Computed values

Crystal  Space group  System  Functional  Remark  Result  experiment
HfWSe₂Te₂  P-6m2  +2% uniaxial strain along [11-20]  PBEsol  -  density of states within about 0.2 eV of the Fermi level 0.322 states/eV per atom  -
AgIrMoW  Pmm2  +0.8% uniaxial strain along [100]  LDA  -  lattice constant a 2.760 Å; lattice constant b 4.437 Å; lattice constant c 4.879 Å; density 16.12 g/cm³; mean distance to the nearest neighbour 2.734 Å; shortest distance from Mo to its first shell of neighbours 2.731 Å  -
B₂NP  R3m  -  GW (G0W0 from PBE)  -  computed smallest direct gap 2.386 eV  -
Ti₄HfC₂N₃  R3m  -  PET-OMat-S (machine-learned potential)  -  elastic constant C44 170.5 GPa; Poisson's ratio (Hill average) 0.235; longitudinal speed of sound in a polycrystal 8.196 km/s; transverse speed of sound in a polycrystal 4.826 km/s; elastic Debye temperature 731.2 K  -
GaB3N4  C2/m  -  rev-vdW-DF2  -  electron effective mass 0.71 m_e  -
niobium(IV) oxide (NbO₂)  C2/m  +2.4% biaxial strain in the (100) plane  WC  -  computed band gap 0.00 eV  unstrained NbO2 (I41/a): band gap = 0.88 eV
ordered SnS₁.₂₅Se₀.₇₅  P3m1  -  HSE03  -  computed smallest direct gap 1.217 eV  SnS1.25Se0.75 (alloy, P-3m1): optical gap = 1.71 eV (300 K, piezoreflectance)
RhMnTi₂  P4/mmm  -  PBEsol  -  volume 13.5 Å³/atom  -
B1 carborundum  -  -  RPBE  -  density of states within about 0.2 eV of the Fermi level 0.144 states/eV per atom  -
hexagonal yttrium oxide sulfide  P-3m1  -  HSE03  -  computed band gap 3.94 eV  band gap = 4.6 eV
Al3AsSb2  P3m1  +3% biaxial strain in the (11-20) plane, other dimensions held  LDA  -  lowest optical phonon at the zone centre (negative if imaginary) 51.35 cm⁻¹  -
MgCd₃Se₃Te  P3m1  -  HSE06  -  computed smallest direct gap 1.640 eV  -
Ni₉PrMg₂  R-3m  -  PBE  -  lattice constant a 4.893 Å; lattice constant c 23.62 Å  -
Ga2AlPAs2  Imm2  -1% biaxial strain in the (001) plane  PBE  -  computed smallest direct gap 1.117 eV  -
Bi₆InTl₅  I4/mmm  -  PBEsol  doubtful  density of states within about 0.4 eV of the Fermi level 0.533 states/eV per atom  -
VSSe  -  freestanding sheet, -0.5% biaxial strain in its plane  PBE  -  magnetic moment 0.33 μB/atom  -